| Compound | Space group | Theory | Remark | Result | measured |
|---|---|---|---|---|---|
| BaSrCo2O5 | P4/mbm, #127 | PBE+U | - | magnetic moment per atom 0.00 μ_B/atom | - |
| Na2FeCuAs2 | Ibam, #72 | r2SCAN+rVV10 | - | V/N 18.5 Å³ per atom | - |
| BiI3-type ErI3 | - | optB86b-vdW | - | V/N 40.8 Å³ per atom | - |
| AgAuIn2Se4 | Pc, #7 | r2SCAN+rVV10 | - | V/N 27.2 Å³ per atom | - |
| Ag2Cu2O3 | I4_1/amd, #141 | r2SCAN+rVV10 | - | V/N 13.0 Å³ per atom | volume 13.22 Å³/atom (diffraction) |
| KLiMg2As2 | P4/nmm | HSE06 | - | calculated minimum direct energy gap 2.24 eV | - |
| TbBiF6 | Fm-3m, #225 | HSE06 | 4f levels left out | calculated minimum direct energy gap 6.80 eV | - |
| HfTaCo4Al2 | R-3m, #166 | r2SCAN | - | V/N 13.2 Å³ per atom | - |
| FeCo2PdN | P4/mmm | r2SCAN | - | formation energy -0.10 eV atom⁻¹ | - |
| InTeI | Pmn2_1, #31 | r2SCAN+rVV10 | - | V/N 39.1 Å³ per atom | InTeI (P21/c): volume 38.96 Å³/atom (diffraction) |
| ZnMnI4 | P-42c, #112 | r2SCAN+U+rVV10 | the magnetic order is undecided | magnetic moment per atom 0.00 μ_B/atom | - |
| Ge2VO6 | P4_2/mnm, #136 | PBE | - | formation energy -1.82 eV atom⁻¹ | - |
| Co(OH)F | Pmn2_1, #31 | r2SCAN+rVV10 | - | ρ_calc 4.45 g cm⁻³ | - |
| Li3Sr3Ni4N4 | Immm, #71 | r2SCAN | the magnetic order is undecided | maximum on-site magnetic moment 0.26 μ_B; μ_0M_s 0.00 T; magnitude of the spin polarisation of the Fermi-level density of states 0.0 %; min(E_non-FM) − EFM -3 meV per magnetic atom | - |
| β-MnO2 | - | a Pourbaix diagram (r2SCAN, with tabulated energies of ions and oxides) | - | worst-case Pourbaix instability (pH = 2, E = 0.9 to 1.5 V) 0.27 eV atom⁻¹ | - |
| Mg3Be2Zr2N6 | R-3m, #166 | r2SCAN | - | ρ_calc 4.54 g cm⁻³; decomposition energy ΔEd (compound minus competing phases) 54 meV atom⁻¹; cohesion energy 5.46 eV atom⁻¹ | - |